Calculated properties

PBEsol+SOC predicts that Ca₂Eu₂As₂O (space group I4/mmm) (1:1 superlattice) has a magnetic moment per atom of 1.99 μB per atom.
SevenNet-l3i5 (machine-learned potential) gives CaAuZn (space group Pnma) a bulk modulus B of 55 GPa.
In experiments on DyAsO4 (I41/amd), the volume is 13.10 Å³/atom (diffraction). PBEsol+U gives xenotime-type dysprosium orthoarsenate a V/N of 13.1 Å³ per atom.
GLLB-SC predicts that BaSnN2 (space group I-42d) has an average electron effective mass of 0.35 m0.
DFT (PBEsol) gives Au₄In₄SnBi (space group P3m1) (2:2 superlattice) a V/N of 24.3 Å³ per atom.
r2SCAN meta-GGA gives NiZn₃ (space group I4/mmm) a density of electronic states g(E) within roughly 0.4 eV on either side of the Fermi level of 0.284 states/eV per atom.
r2SCAN meta-GGA gives TaNbGa (space group I4mm) a unit cell dimension a of 3.420 Å, a unit-cell parameter c of 8.751 Å, a density of 11.15 g/cm³, an average nearest-neighbor distance of 2.817 Å and an average distance from Ta to its 10 nearest neighbors of 2.844 Å.
rev-vdW-DF2 gives TiSnSe2S2 (space group P2/m) (2 + 2 superlattice) a calculated band gap of 0.00 eV.
DFT (PBEsol) gives AgInSeS (space group Pm) (1 + 1 superlattice) a formation energy from the elements of -0.32 eV/atom.
DFT (PBEsol) gives MnPdAl₂ (space group P4/mmm) a density of electronic states g(E) within roughly 0.4 eV on either side of the Fermi level of 0.491 states/eV per atom, a spin polarization ratio near the Fermi energy of -40.56 %, a maximum spin magnetic moment on a single atom of 2.065 Bohr magnetons, a MAE per atom (> 0 for easy axis) of 0.123 meV atom⁻¹, a MCA energy density (+ easy axis, − easy plane) of 1.473 MJ/m³ and an element-resolved orbital moment for the most magnetic element of 0.025 Bohr magnetons.
MACE-MPA-0 (machine-learned potential) predicts that V₂Ru₃Ir₃ (space group R3̄m) (2:2 superlattice) has a formation energy from the elements of -0.29 eV/atom.
DFT (PBEsol) gives Fe₄Pt₆CoNi (space group P4/mmm) (2:2 superlattice) a magnetic moment per atom of 1.32 μB per atom.